Simulation summary

Crystal, Symmetry, Case, Functional, Remark, Volume [Å³/atom], expt.
triclinic C18H4Cl4As4S4, #2, -, rVV10, -, 15.9, -
monoclinic La4AgPdSn8, #8, -, DFT-r2SCAN, -, 27.8, -
orthorhombic Pt3Ni3Cd2, #47, -, DFT-r2SCAN, -, 14.5, -
orthorhombic C2N2Te2, #19, -, HSE06+D3, -, 25.0, -
SnSi2, P6/mmm, -, GFN1-xTB (tight binding), doubtful: it relaxed to a cell whose proportions differ from the given one's by over 8%, 17.1, -
MnIr5, Cmmm, -, DFT-PBEsol, -, 13.7, -
zinc-blende CdTe, F-43m, -, DFT-PBEsol, -, 34.2, volume = 34.01 Å³/atom (diffraction)
tetragonal Cr2Pt9Cu, #139, I4/mmm order with 56% unlike pairs, DFT-PBEsol, -, 14.3, -
orthorhombic Mo3NbCN2, #44, -, DFT-r2SCAN, -, 11.4, -
hexagonal LaCuPb, #186, +0.75% biaxial strain in the (10-10) plane, DFT-r2SCAN, -, 25.7, -
CuAlSiTe4, I-4, -, MACE-MPA-0 (machine-learned potential), -, 30.3, -
hexagonal indium(I) selenide (In2Se), #194, at 4 GPa, SevenNet-l3i5 (machine-learned potential), -, 25.5, -
cubic barium titanate, -, -, PET-MAD-S 1.6 (machine-learned potential), -, 12.7, volume = 12.87 Å³/atom (diffraction)
tetragonal CoPd2Zn, #99, -, DFT-HSE06, doubtful, 14.3, -
tetragonal PbSnS3, #127, -, AM05, -, 23.9, -
triclinic C7H3ClN2O2, #2, at 3 GPa, r2SCAN+D3(BJ), -, 10.4, "C7H3ClN2O2 (P-1) at ambient pressure: volume = 12.91 Å³/atom (294 K, diffraction)"
trigonal HfMo3Cr2N6, #156, -, DFT-PBEsol, -, 9.5, -
orthorhombic WNb2O6, #21, -, MACE-MPA-0 (machine-learned potential), -, 20.5, -
double perovskite Ba2MgUO6, -, +1% biaxial strain in the (111) plane, DFT-r2SCAN, -, 15.0, -
SrBaAs, I4/mmm, -, DFT-PBEsol, -, 33.4, -
C40 titanium disilicide, #180, -2% biaxial strain in the (10-10) plane, PET-MAD-S 1.6 (machine-learned potential), -, 13.4, unstrained TiSi2 (Fddd): volume = 14.14 Å³/atom (diffraction)
tetragonal HfMn2Ga5, #139, spins alternating (100) planes, DFT-r2SCAN, -, 15.6, -
Mo7Co6, R-3m, +1.5% uniaxial strain along [1-100], CHGNet 0.3.0 (machine-learned potential), -, 13.3, -
hexagonal Ni5Cu, #187, -, SevenNet-l3i5 (machine-learned potential), -, 10.9, -